DFT results

Ti$_{2}$PSn (P6$_{3}$/mmc, No. 194) | LDA | calculated electronic band gap 0.00 eV
AlVO$_{4}$ (Cmcm, No. 63) | GW (G₀W₀@r2SCAN) | calculated electronic band gap 5.49 eV
RhCu$_{7}$ (Fm$\bar{3}$m, No. 225), (001) in-plane biaxial strain of -2% | HSE06 | calculated electronic band gap 0.00 eV
C$_{28}$H$_{26}$Ge$_{2}$ (P$\bar{1}$, No. 2) | GLLB-SC | calculated electronic band gap 1.68 eV
B2 CoFe (Pm-3m), +4.5% biaxial strain in the (110) plane, other dimensions held | HSEsol | calculated electronic band gap 0.00 eV [experiment: unstrained CoFe (phase not stated): band gap = 0 eV (metallic, no gap)]
NbPdSi (Pnma, No. 62), (001) in-plane biaxial strain of -1% | HSE06 | calculated electronic band gap 0.00 eV
MgCd$_{2}$Sn$_{2}$Se$_{5}$ (R$\bar{3}$m, No. 166), R$\bar{3}$m ordered phase, 40% dissimilar pairs | HSE06 | calculated electronic band gap 0.36 eV
Y2SnC (P63/mmc) | TM | calculated electronic band gap 0.00 eV
RuCoNi$_{2}$ (Imm2, No. 44), under uniaxial strain of +0.75% in the [001] direction | PBEsol | calculated electronic band gap 0.00 eV
Y3Au2Pd3 (P-62m) | SG4 | calculated electronic band gap 0.00 eV
CS$_{2}$ (Pbcn, No. 60), at 2 GPa | HSE06+D3 | calculated electronic band gap 3.34 eV
CuNbO$_{3}$ (P2$_{1}$/c, No. 14), (100)-plane biaxial strain: +1.6%, cell clamped out of plane | HSE06 | calculated electronic band gap 1.86 eV [experiment: unstrained CuNbO3 (C2/m): band gap = 2.0 eV]
CdSnMg2Te4 (I-4) | PBEsol | calculated electronic band gap 0.89 eV
LaCrCl$_{2}$F$_{4}$ (I4/mmm, No. 139), AFM stacking of FM (001) layers | PBE0 | calculated electronic band gap 5.02 eV
IrSnTe$_{4}$ (C2/m, No. 12), P2/m ordered phase, 0% dissimilar pairs | HSE06 | calculated electronic band gap 0.00 eV
MnFe$_{6}$Ge (P$\bar{6}$m2, No. 187), under uniaxial strain of +1.2% in the [11$\bar{2}$0] direction | r²SCAN | calculated electronic band gap 0.00 eV
MnCo$_{2}$B$_{4}$ (Immm, No. 71) | HISS | calculated electronic band gap 0.00 eV
CdI2-type HfS$_{2}$ | GW (G₀W₀@PBE) | calculated electronic band gap 2.04 eV [experiment: band gap = 1.96 eV (n-type)]
C10H6Ga2F4N4 (C2/m) | HISS | calculated electronic band gap 5.32 eV
Zr$_{4}$VGe$_{3}$ (I4/mcm, No. 140) | LDA+SOC | calculated electronic band gap 0.00 eV
FeNb2S6 (Cm), +0.8% uniaxial strain along [010] | HSE06+D3 | calculated electronic band gap 1.87 eV
cubic NiP2 (Pa-3) | HSE06 | calculated electronic band gap 0.00 eV [experiment: NiP2 (C2/c): optical gap = 0.73 eV (300 K, direct)]
AgCdHgBSe₄ (I-4), uniaxial strain ∥ [100]: +3%, transverse dimensions constant | GW (G₀W₀@r2SCAN) | calculated electronic band gap 0.64 eV
Ni$_{8}$Cd (I4/mmm, No. 139) | PBEsol+DMFT | calculated electronic band gap 0.00 eV
Ag$_{2}$CdSiS$_{4}$ (I$\bar{4}$2m, No. 121) | MN15-L | calculated electronic band gap 1.73 eV [experiment: Ag2CdSiS4 (Pmn21): band gap = 2.56 eV (powder, diffuse reflectance)]
Os$_{9}$O$_{10}$ (P$\bar{1}$, No. 2), lattice parameters set to Fe$_{9}$O$_{10}$ values | HSE06 | calculated electronic band gap 0.00 eV
MnCoPdAu$_{6}$ (Cm, No. 8) | r2SCAN+rVV10 | calculated electronic band gap 0.00 eV
GaNbO4 (C2/m), +3% biaxial strain in the (001) plane | HSE06 | calculated electronic band gap 5.03 eV
KrF2 (P42/mnm), at 4 GPa | HSEsol+SOC | calculated electronic band gap 4.46 eV
CdHg$_{3}$Te$_{4}$ (Pmn2$_{1}$, No. 31) | HSE06 | calculated electronic band gap 0.32 eV
Eu$_{2}$Pt$_{6}$Si (C2/m, No. 12) | HISS | calculated electronic band gap 0.00 eV
Zn$_{2}$SeTe (R3m, No. 160), R3m ordered phase, 25% dissimilar pairs | HSE06 | calculated electronic band gap 1.51 eV [experiment: ZnSe0.5Te0.5 (alloy, F-43m): band gap = 2.12 eV]